compound, symmetry, system, functional, calculated band gap [eV], experiment
chalcopyrite ZnGeP₂, -, -, HSE06@PBE, 1.87, "band gap 2.2 eV (chalcopyrite, 298 K)"
MnZnS2, Cm, +1% biaxial strain in the (001) plane, DFT (PBE), 1.32, -
NaBi₂, Fd3̄m, -, DFT (PBE), 0.00, -
cubic perovskite SrSnO₃, -, uniaxial [111] strain of +2%, TPSS, 1.24, unstrained SrSnO3 (Pnma): band gap 4.0 eV (approximate value)
H2CdO2, P-3m1, -0.5% uniaxial strain along [0001], GW (G0W0 from PBE), 3.26, "H2CdO2 (P-3m1): band gap 4.45 eV (nanostructure, 40 nm, optical absorption)"
SrCa₂F₆, P3̄m1, -, DFT (PBE), 6.80, -
VBr₂, P3̄m1, constrained to the VI₂ lattice, PBE+U, 3.14, -
HfTiZr2O8, I-42m, +1.5% biaxial strain in the (110) plane, hybrid DFT (HSE06), 5.02, -